First-principles data

Within HSE, strontium aluminum silicide (SrAlSi) in I41md (cell parameters taken from SrGaSi) is found to have a density of states N(E) averaged over approximately EF ± 0.2 eV of 0.335 states/eV per atom.
Within rVV10, HfZrS4 in C2/c is found to have a cell volume per atom of 22.9 A^3/atom.
Within r2SCAN+D3(BJ)-ATM, CaMg2H6 in P4/mmm (+2.4% biaxial strain in the (110) plane, other dimensions held) is found to have a strain energy of 4.944 meV atom⁻¹ and an average in-plane stress (tensile positive) of 2.718 GPa.
Within r²SCAN, BaMgGa2Al intermetallic in I-4m2 (remark: without LO-TO splitting) is found to have a highest optical phonon frequency at Γ of 240 cm⁻¹.
Within PET-MAD-S 1.6 (machine-learned potential), La5ScRh2Zn4 in I4mm is found to have a ΔHf of -0.46 eV per atom.
iron boride (FeB) in Cmcm ((001)-plane biaxial strain: -1.2%) was studied in r2SCAN+rVV10, where its cell volume per atom equals 7.9 A^3/atom. Measurements on unstrained FeB (Pnma) find a volume of 8.23 Å³/atom (300 K, diffraction).
tin lead telluride (SnPb3Te4) in Pm-3m was studied in GGA-PBEsol, where its density equals 7.905 g/cm³, its mean nearest-neighbour (NN) spacing equals 3.202 Å, its unit cell dimension a equals 6.405 Å, its Pb–neighbour distance averaged over the 6 closest atoms equals 3.202 Å and its Sn–neighbour distance averaged over the 6 closest atoms equals 3.202 Å.
Within AM05, vanadium iron antimonide (VFeSb) in F-43m is found to have a theoretical min. direct gap of 0.971 eV.
PdPt3Ag4 intermetallic in C222 was studied in GGA-PBEsol, where its longitudinal wave velocity of the polycrystalline aggregate equals 4.160 km/s, its transverse wave speed cT in a polycrystalline solid equals 1.931 km/s and its elastic-constant Debye temperature TD equals 258.9 K.
barium indium nitride (BaInN) in P4/nmm was studied in WC (remark: without LO-TO splitting), where its highest optical phonon frequency at Γ equals 549 cm⁻¹.
hafnium zirconium oxide (HfZrO4) in Pmmn (under +1.5% shear between [010] and [100]) was studied in r²SCAN, where its lowest zone-center optical phonon frequency (negative if imaginary) equals 29.51 cm⁻¹.
Within HSE, niobium titanium carbide (NbTiC2) in Pmmn is found to have a lowest zone-center optical phonon frequency (negative if imaginary) of 169.1 cm⁻¹.
calcium magnesium antimonide (CaMg2Sb2) in P-3m1 was studied in LDA, where its lowest zone-center optical phonon frequency (negative if imaginary) equals 79.77 cm⁻¹.
Within rev-vdW-DF2, ScGeSe3 in Cmc21 ((010)-plane biaxial strain: +1%) is found to have a density of states N(E) averaged over approximately EF ± 0.2 eV of 0.278 states/eV per atom.
Al4NAs3 in Amm2 (+3% biaxial strain in the (010) plane, other dimensions held) was studied in PET-OMAD-S (machine-learned potential) (remark: without LO-TO splitting), where its highest optical phonon frequency at Γ equals 534 cm⁻¹.
C49 HfGe2 ((001)-plane biaxial strain: +1.5%) was studied in r²SCAN, where its density of states N(E) averaged over approximately EF ± 0.2 eV equals 0.283 states/eV per atom, its strain energy equals 5.055 meV atom⁻¹ and its average in-plane stress (tensile positive) equals 2.938 GPa.
Within HSE06+D3, CdI2-type HfSe2 (+0.8% uniaxial deformation along [1-100]) is found to have a lowest zone-center optical phonon frequency (negative if imaginary) of 104.7 cm⁻¹.
Within MACE-MPA-0 (machine-learned potential), Ti2PtCuIn2 intermetallic in P-6m2 is found to have a ΔHf of -0.32 eV per atom.
Within r²SCAN, nickel boride (Ni2B) in P-62m is found to have a ΔHf of -0.22 eV per atom. When Ni2B (tetragonal, I4/mcm) is measured, the formation enthalpy is -63.8 kJ/mol (298 K).
PtLaSbO6 in P312 (+1.6% biaxial (0001) strain at constant perpendicular cell length) was studied in r²SCAN, where its strain energy equals 8.571 meV atom⁻¹ and its average in-plane stress (tensile positive) equals 5.945 GPa.
Within SevenNet-0 (machine-learned potential), Ta4Sr2Pb5BaO18 in P-6 is found to have a ΔHf of -2.39 eV per atom.
Within r²SCAN, Au3Cu2 intermetallic in C2/m is found to have a cell volume per atom of 15.2 A^3/atom.
Within optB88-vdW, mercury gallium lead bromide (HgGa2PbBr4) in C2/m is found to have a ΔHf of -0.90 eV per atom.
Within r2SCAN+rVV10, Pb3PtSeTe3 in R3m is found to have a cell volume per atom of 28.9 A^3/atom.
silver aluminum fluoride (Ag5AlF8) in C2/m was studied in AK13, where its theoretical band gap Eg equals 2.20 eV.
Within HSE, BaGeF6 in R-3m (cell parameters taken from BaSiF6) is found to have a mean nearest-neighbour (NN) spacing of 1.914 Å and a mean distance d_avg of the 6 nearest atoms from the Ge site of 1.795 Å.
BeCdGe2As4 in I-4 (on the lattice of BeCdSi2As4) was studied in HSE, where its theoretical band gap Eg equals 1.14 eV.
tantalum niobium germanide (TaNbGe) in Fmmm was studied in r²SCAN, where its cell volume per atom equals 16.9 A^3/atom.
Within HISS, ZrHf3Ge4Sb4 in I4mm (external pressure of 4 GPa) is found to have a theoretical band gap Eg of 0.00 eV.
Within r²SCAN, indium aluminum antimonide (InAlSb2) in P3m1 is found to have a cell volume per atom of 32.3 A^3/atom.
Y2ZnCo3 intermetallic in R-3m was studied in rVV10, where its magnetic moment equals 0.41 Bohr magnetons per atom.
Ba2PtAu intermetallic in Amm2 (external pressure of 3 GPa) was studied in r²SCAN, where its density of states N(E) averaged over approximately EF ± 0.2 eV equals 0.535 states/eV per atom and its average Fermi velocity equals 5.347 10⁵ m/s.